First-principles data

In the lab, CoBr2 (P-3m1) shows a band gap of 3.0 eV (film, 1 layer, scanning tunnelling spectroscopy). LDA predicts that CoBr2 in P-3m1 (no spin) has a calculated bandgap of 0.00 eV. GGA-PBEsol gives orthorhombic TbCo2Ni3 in #65 (-1% biaxial strain in the (100) plane) a calculated bandgap of 0.00 eV. r2SCAN+rVV10 predicts that Th2PtAu3 in P-6m2 (on the lattice of Th2CoAu3) has a calculated bandgap of 0.00 eV. LAK predicts that rhombohedral CdZrN2 in #166 has a calculated bandgap of 2.14 eV. In the lab, GeS0.25Se0.75 (alloy, Pnma) shows a band gap of 1.27 eV (nanostructure, diffuse reflectance). LDA gives monoclinic Ge4SSe3 in #6 a calculated bandgap of 0.42 eV. Experiment gives LiZnN (F-43m) a band gap of 1.98 eV (photoacoustic spectroscopy). HSE predicts that LiZnN in F-43m has a calculated bandgap of 1.71 eV. Experimentally, Si (Cmcm) has a band gap of 1.35 eV (Si24, quasi-direct). GW (G0W0@PBE) predicts that open-framework elemental silicon (Si24) in #63 has a calculated bandgap of 1.03 eV. In experiments on unstrained NaBr (NaCl structure, Fm-3m), the band gap is 7.5 eV. AM05 gives rock-salt sodium bromide (-3.6% biaxial strain in the (001) plane, other dimensions held) a calculated bandgap of 4.33 eV. HSE predicts that Mg2SSe in P-4m2 has a calculated bandgap of 3.86 eV. Experimentally, unstrained ZnS (4H, P63mc) has a band gap of 3.85 eV. WC predicts that 4H-ZnS in P63mc (-3% biaxial strain in the (0001) plane) has a calculated bandgap of 1.89 eV. HSE06@PBE gives orthorhombic LiCH3Se3 in #33 a calculated bandgap of 2.98 eV. GW (G0W0@PBE) gives monoclinic W4S5Se3 in #8 (Cm order with 55% unlike pairs) a calculated bandgap of 1.29 eV.